First-principles data

Within r²SCAN, kotulskite (PdTe) (P6_3/mmc) is found to have a phonon contribution to the basal-plane electrical resistivity at 300 K of 32.48 micro-ohm cm, a phonon-induced electrical resistivity in the c direction at 300 K of 21.09 micro-ohm cm and an electronic MFP λe (T = 300 K) of 4.834 nm. In the lab, it shows a resistivity of 61.7 μΩ cm (NiAs-type hexagonal, single crystal, 300 K, four-probe resistivity).
Within PBEsol, CSnTi2 MAX phase (P6_3/mmc) (under uniaxial strain of -2% in the [0001] direction) is found to have a phonon contribution to the basal-plane electrical resistivity at 300 K of 10.47 micro-ohm cm, a dimensionless electron–phonon coupling λel-ph of 0.241 and an electronic MFP λe (T = 300 K) of 10.80 nm.
ScAuGe (P63mc) (-4.5% biaxial strain in the (0001) plane, other dimensions held) was studied in PBEsol (remark: doubtful), where its phonon contribution to the basal-plane electrical resistivity at 300 K equals 47.22 micro-ohm cm, its phonon-induced electrical resistivity in the c direction at 300 K equals 123.2 micro-ohm cm, its dimensionless electron–phonon coupling λel-ph equals 0.675 and its electronic MFP λe (T = 300 K) equals 46.12 nm. In the lab, unstrained ScAuGe (P63mc) shows a resistivity of 60 μΩ cm (polycrystal, 300 K).
hexagonal B2Re (P6_3/mmc) (8 GPa) was studied in PBEsol, where its phonon contribution to the basal-plane electrical resistivity at 300 K equals 11.07 micro-ohm cm, its phonon-induced electrical resistivity in the c direction at 300 K equals 2.581 micro-ohm cm, its dimensionless electron–phonon coupling λel-ph equals 0.214 and its electronic MFP λe (T = 300 K) equals 19.50 nm.